DFT results

## Na2NbF6 (space group P42/mnm)
DFT (r2SCAN) results
volume: 14.3 Å³ per atom
measured: volume = 14.51 Å³/atom (diffraction)

## FeGe (space group C2/m)
DFT (r2SCAN) results
volume: 14.2 Å³ per atom
measured: FeGe (P213): volume = 12.89 Å³/atom (diffraction)

## γ-SnF2 (space group P41212)
DFT (r2SCAN) results
volume: 18.3 Å³ per atom
measured: SnF2 (P212121): volume = 18.11 Å³/atom (diffraction)

## SnTaNbO6 (space group Cm)
r²SCAN+rVV10 results
volume: 14.5 Å³ per atom

## PZT 60/40 (Pb5Zr3Ti2O15) (space group Cm)
DFT (r2SCAN) results
volume: 13.8 Å³ per atom

## Ag2MnGeTe4 (space group I-42m)
r²SCAN+rVV10 results
volume: 30.8 Å³ per atom

## AgFeV2O7 (space group P-1)
r²SCAN+U results
volume: 12.9 Å³ per atom
measured: volume = 12.93 Å³/atom (293 K, diffraction)

## Th2Ta6O19 (space group P63/mcm)
DFT (r2SCAN) results
volume: 13.1 Å³ per atom

## ZnCoSnO4 (space group Imma)
r²SCAN+U results
volume: 11.6 Å³ per atom

## Ba2InO3Br (space group P4/nmm)
DFT (r2SCAN) results
volume: 20.2 Å³ per atom

## Sr3CaMnO6 (space group R-3c)
r²SCAN+U results
volume: 13.8 Å³ per atom

## Y3RuO7 (space group C2221)
DFT (r2SCAN) results
volume: 12.9 Å³ per atom

## Sr2CuGe2O7 (space group P-421m)
DFT (r2SCAN) results
volume: 14.9 Å³ per atom

## BaCaO2 (space group Pnma)
DFT (r2SCAN) results
volume: 17.6 Å³ per atom

## nickel pyroarsenate (Ni2As2O7) (space group P1)
r²SCAN+U results
volume: 11.5 Å³ per atom
measured: volume = 11.44 Å³/atom (295 K, diffraction)

## Sc2GeO5 (space group C2/c)
DFT (r2SCAN) results
volume: 12.5 Å³ per atom

## NaGe2N3 (space group Cmc21)
DFT (r2SCAN) results
volume: 12.2 Å³ per atom

## Mg2HgZn2Se5 (space group I-4m2)
r²SCAN+rVV10 results
volume: 25.1 Å³ per atom

## BaIr4S8 (space group C2/m)
DFT (r2SCAN) results
volume: 18.5 Å³ per atom

## Al(SO4)(OH) (space group C2/c)
DFT (r2SCAN) results
volume: 9.6 Å³ per atom

## Ba4WN4Cl2 (space group P21/m)
r²SCAN+rVV10 results
volume: 24.8 Å³ per atom

## Suzuki-type Li6MgBr8 (space group Fm-3m)
DFT (r2SCAN) results
volume: 22.1 Å³ per atom

## Y4Te3S4 (space group C2/m)
r²SCAN+rVV10 results
volume: 27.5 Å³ per atom

## KFe(SO4)2·H2O (space group P21/m)
r²SCAN+U results
volume: 12.1 Å³ per atom
measured: volume = 11.94 Å³/atom (diffraction)

## FeMoO4Cl (space group P4/nmm)
r²SCAN+U+rVV10 results
volume: 16.1 Å³ per atom
measured: volume = 16.24 Å³/atom (diffraction)

## In5As3S3 (space group Pmm2)
r²SCAN+rVV10 results
volume: 28.0 Å³ per atom

## HfZrC2 (space group R-3m)
DFT (r2SCAN) results
volume: 12.8 Å³ per atom

## GeAs4Se8 (space group F-43m)
r²SCAN+rVV10 results
volume: 25.4 Å³ per atom

## ZnCoPdO4 (space group Imma)
r²SCAN+U results
volume: 11.0 Å³ per atom

## Cs5Nb2S4Br9 (space group Immm)
r²SCAN+rVV10 results
volume: 33.6 Å³ per atom

## Sc4Se5S (space group C2/m)
DFT (r2SCAN) results
volume: 23.8 Å³ per atom

## Mg5Se4S (space group Immm)
DFT (r2SCAN) results
volume: 19.9 Å³ per atom